DFT results

At the r²SCAN level, Ga2AlN2As (space group P3m1, #156) (remark: without LO-TO splitting) shows a highest phonon wavenumber at q = 0 (without LO–TO splitting) of 641 1/cm.
At the PET-OMAD-S+D3(BJ) (machine-learned potential) level, CClN (space group Pmmn, #59) (under 1.5 GPa pressure) shows a V/N of 16.6 Å³ per atom. Experiment gives CClN (Pmmn) at ambient pressure a volume of 21.63 Å³/atom (diffraction).
At the HSE level, TiRhPtAl (space group I-4m2, #119) shows a frequency of the lowest Γ-point optical mode (negative values denote imaginary frequencies) of 98.36 1/cm.
At the GGA-PBEsol level, BaNb2O6 (space group Pbam) shows a conduction-band effective mass of 0.92 m0.
At the WC level, manganese aluminum (space group Pm-3m, #221) shows a computed band gap of 0.00 eV.
At the PET-MAD-S 1.6 (machine-learned potential) level, Cu2CdSnS2Se2 (space group Fmm2, #42) shows a formation energy per atom of -0.50 eV per atom.
At the rev-vdW-DF2 level, TaNi3 (space group Pm-3n, #223) shows a V/N of 12.4 Å³ per atom. Experiment gives TaNi3 (Pmmn) a volume of 12.22 Å³/atom (diffraction).
At the HSE level, P4SeTe5 (space group C2/m, #12) (remark: doubtful) shows a DOS near E_F (about ±0.2 eV) of 0.300 states/eV per atom.
At the GGA-PBEsol level, AgAuAl2O4 (space group P-6m2, #187) (ε_[0001] = +1%, uniaxial) shows a V/N of 11.1 Å³ per atom.
According to GGA-PBEsol, TiCu2Ga (space group P4/mmm, #123) has an intrinsic resistivity at 300 K of 25.0 μΩ-cm.
According to GGA-PBEsol, Sc3SbBi2 (space group P-3m1, #164) has a formation energy per atom of -0.81 eV per atom.
At the SCAN level, Ga2AlPSb2 (space group P3m1, #156) shows a conduction-band effective mass of 0.12 m0.